DFT results

Crystal; Symmetry; Case; Functional; Calculated VBM–CBM gap [eV]; lab value
ThOSe; P4/nmm; (100) surface, film thickness 6.0 Å; HSE; 2.85; bulk ThOSe (P4/nmm): band gap 1.65 eV (single crystal, single-crystal optical absorption)
Bi₂Sb₂SeS₃Te₂; Pm; two-dimensional (2D) nanosheet, 1L nanosheet; HSE06@PBE; 1.55; -
2H-SiC; -; -; r²SCAN; 2.69; band gap 3.2 eV (2H)
D019 AlTi₃; -; (0001) surface, film thickness 11.5 Å; r²SCAN; 0.00; bulk AlTi3 (P63/mmc): band gap 0 eV (metallic, no gap)
In2Si2O7; C2/m; (110) surface, 10.4 Å film; GGA-PBE; 2.36; -
InGaAsP; I212121; -; HSE; 1.29; -
IrTiBr₆; C2; two-dimensional (2D) nanosheet, 1L nanosheet; HSE; 2.49; -
GaAl₂B₃N₃P₃; P6̄2m; -; DFT-LDA; 0.16; -
Tl2TiF6; P-3m1; (11-20) surface, 11.8 Å film; HSE03; 4.71; -
Hg₃CdZn₂Te₆; Cm; (010) surface, film thickness 13.4 Å; HSE; 1.62; -
MnNa₃CAsO₇; P2₁/m; -; HSE; 3.50; -
SnSSe; P3m1; sheet, 1 layer; PBE0@PBE; 2.31; SnSSe (alloy, P-3m1): band gap 1.59 eV (nanostructure, diffuse reflectance)